Calculated properties

Crystal  Space group  Method  Volume [Å3/atom]  experiment
Mg4Nb2O9  P-3c1, no. 165  r²SCAN  10.7  volume = 10.79 Å³/atom (diffraction)
ScMo2O6  P42/mnm, no. 136  r²SCAN  11.5  -
MgBe2Se3  Cmc21, no. 36  r²SCAN  19.9  -
cadmium(II) telluride  -  r2SCAN+rVV10  34.6  volume = 34.01 Å³/atom (diffraction)
dhcp FeH  P63/mmc  r²SCAN  6.8  -
La6WO12  R-3, no. 148  HSE  15.9  -
NaRaP3O9·3H2O  P-1  r2SCAN0  12.1  -
BaCu4O4  P4/nbm  r²SCAN  14.8  -
Sc7In3N2  I4/mmm, no. 139  r²SCAN  19.4  -
Ti4CrCuGe5  I222, no. 23  r²SCAN  15.2  -
Sc4GeSe3  I4/mmm, no. 139  r2SCAN+rVV10  20.3  -
Zn3In2Te6  R3, no. 146  r²SCAN  32.3  -
Sn3Se4  R-3m  r2SCAN+rVV10  26.4  -
La2C2F  C2/m, no. 12  r2SCAN+rVV10  17.2  -
thallium gallium selenide  I4/mcm, no. 140  r2SCAN+rVV10  25.9  volume = 26.01 Å³/atom (diffraction)
Hf2Al4C5  R-3m, no. 166  r²SCAN  11.8  -
Li3FeIn2O6  Fddd, no. 70  HSE  10.3  -
CaCu2Zn9  I41/amd  HSEsol  15.1  -
Rb2AlH5  Pnma, no. 62  r²SCAN  15.1  -
K2Na4Co2O5  P42/mnm, no. 136  r2SCAN+rVV10  15.3  volume = 15.95 Å³/atom (diffraction)
scheelite-type calcium molybdenum oxide  I41/a, no. 88  r2SCAN+U  12.9  volume = 12.98 Å³/atom (diffraction)
SrCaTi2O6  Cmcm, no. 63  r²SCAN  11.6  -
Mg4FeO5  C2/m, no. 12  r2SCAN+U  9.5  -
MgAlCrS4  Imma, no. 74  r²SCAN  18.8  -